DFT results

At the r2SCAN meta-GGA level, Eu2Sc5O9 (C2/m) shows a largest atomic moment of 6.61 μB, a magnetisation of 0.00 T, a size of the spin polarisation at Fermi level of 0.0 % and a lead of parallel spins over the best other order of -2 meV per magnetic atom.
According to r²SCAN+U, Ca2NiSbO6 (P-1) (remark: the magnetic order is undecided) has a largest atomic moment of 1.10 μB, a magnetisation of 0.10 T and a lead of parallel spins over the best other order of 1 meV per magnetic atom.
At the r2SCAN meta-GGA level, Ca2Co2Si (C2/c) shows a largest atomic moment of 1.35 μB, a magnetisation of 0.00 T, a size of the spin polarisation at Fermi level of 0.0 % and a lead of parallel spins over the best other order of -55 meV per magnetic atom.
At the r2SCAN meta-GGA level, Na2CoGeO4 (Pc) (remark: the magnetic order is undecided) shows a largest atomic moment of 2.43 μB, a magnetisation of 0.33 T and a lead of parallel spins over the best other order of 0.0 meV per magnetic atom. In experiments on Na2CoGeO4 (phase not stated), the ordered moment is 3 μB (for Co, 1.2 K).
At the r²SCAN+U level, FeTaO4 (I41md) shows a largest atomic moment of 4.00 μB, a magnetisation of 0.00 T and a lead of parallel spins over the best other order of -86 meV per magnetic atom. Experiment gives FeTaO4 (P42/mnm) an ordered moment of 2.96 μB (for Fe, 77 K).
At the r2SCAN meta-GGA level, tetragonal Co6 Fe4 Mn5 Si5 (I-4) shows a largest atomic moment of 2.87 μB, a magnetisation of 1.13 T, a size of the spin polarisation at Fermi level of 100 % and a lead of parallel spins over the best other order of 35 meV per magnetic atom.
At the DFT (PBE) level, BaNdRu2O6 (P4/mmm) (remark: 4f moments left out) shows a largest atomic moment of 0.75 μB, a magnetisation of 0.00 T, a size of the spin polarisation at Fermi level of 0.0 % and a lead of parallel spins over the best other order of -8 meV per magnetic atom.
According to r2SCAN meta-GGA, cubic manganese arsenide (Fm-3m) has a largest atomic moment of 3.99 μB, a magnetisation of 1.30 T, a size of the spin polarisation at Fermi level of 64 % and a lead of parallel spins over the best other order of 42 meV per magnetic atom. Experimentally, MnAs (P63/mmc) has an ordered moment of 3.3 μB (for Mn, at 4 K, by neutron diffraction) and a saturation magnetisation of 1.09 T (extrapolated to 0 K).
At the r²SCAN+U level, triclinic Ag1 F6 Ni1 (P-1) shows a largest atomic moment of 0.97 μB, a magnetisation of 0.00 T and a lead of parallel spins over the best other order of -7.3 meV per magnetic atom.
According to r2SCAN meta-GGA, triclinic Li4 Nb1 O7 Os1 (P1) has a largest atomic moment of 1.26 μB, a magnetisation of 0.00 T and a lead of parallel spins over the best other order of -17 meV per magnetic atom.
According to r²SCAN+U, tetragonal Fe1 O5 Se1 (P4/n) has a largest atomic moment of 3.61 μB, a magnetisation of 0.00 T, a size of the spin polarisation at Fermi level of 0.0 % and a lead of parallel spins over the best other order of -14 meV per magnetic atom.
At the r²SCAN+rVV10 level, Mn3Sb2S6 (C2) shows a largest atomic moment of 4.10 μB, a magnetisation of 0.00 T and a lead of parallel spins over the best other order of -171 meV per magnetic atom.